Simulation summary

Sc-In-Al compound Sc$_6$InAl$_5$ in C2/m, No. 12 by GGA-PBEsol => mean density of states in a window of roughly ±0.4 eV centred on E$_F$ 0.545 states/eV per atom
Ti-Mn-Ga compound TiMnGa$_4$ in P4/mmm, No. 123, hafnium at the titanium position, 1 out of 4 by vdW-DF-C09 (remark: doubtful: it includes the strain energy of another functional's geometry) => substitution energy 0.63 eV
Ru3GaAl2 in Cmmm, neutral Ru vacancy (next to 6 Al and 2 Ga), 24-atom cell by r2SCAN+SOC => mean density of states in a window of roughly ±0.4 eV centred on E$_F$ 0.715 states/eV per atom
zircon-type LuVO4 in I41/amd by PBEsol+DMFT => highest long-lived on-site d-electron moment in the paramagnetic (PM) phase 0.052 μB, maximum instantaneous local moment of a d shell 1.476 μB
RuNiAl in Cmcm by GGA-PBEsol => V/N 12.5 Å³ per atom
orthorhombic SrHfO$_3$ in Pnma, No. 62, bismuth at the hafnium position, 1 out of 8 by HSE12 (remark: doubtful: the moment doesn't fit the electron count, so bands are partly filled on this k-mesh) => calculated widest band gap in the vicinity of the Fermi level 2.474 eV, calculated occupied-unoccupied gap 0.000 eV, net μ$_{spin}$ per cell 0.500 μB, largest single-site spin moment (m$_{max}$) 0.097 μB [observed: SrHfO3 (Pnma): band gap 6.1 eV (film, spectroscopic ellipsometry)]
Ba$_2$ZnHg$_3$Al$_2$Ge$_2$ in C2, No. 5 by PET-OMat-S (machine-learned potential) => shear sound speed (polycrystalline) 1.653 km s⁻¹, Debye temperature from elastic constants 186.9 K
Ag-Cu compound Ag$_3$Cu in P$\bar{6}$m2, No. 187, platinum at the copper position, 1 out of 9 by r²SCAN (remark: doubtful) => substitution energy -0.78 eV
InGa3PAs3 in P1, (010) surface, 4.0 Å film by LDA (remark: doubtful: it includes the strain energy of another functional's geometry) => surface energy per unit area 0.62 J/m^2
Mg$_2$Cd$_3$Se$_2$Te$_3$ in Imm2, No. 44 by PET-MAD-S 1.6+D3(BJ) (machine-learned potential) (remark: without LO-TO splitting) => highest-frequency Γ mode without LO–TO splitting 303 cm⁻¹
Mg5AgZn2 in Fmmm, Al substituting for Zn, 1 in 8 by GGA-PBEsol (remark: doubtful) => substitution energy 0.49 eV
Ir-Ni compound Ir$_3$Ni in P4/mmm, No. 123, neutral nickel on the iridium site (next to 12 Ir), supercell of 32 atoms by r²SCAN => mean outward relaxation of the nearest neighbours around the defect -0.018 Å, largest atomic shift in the host crystal 0.025 Å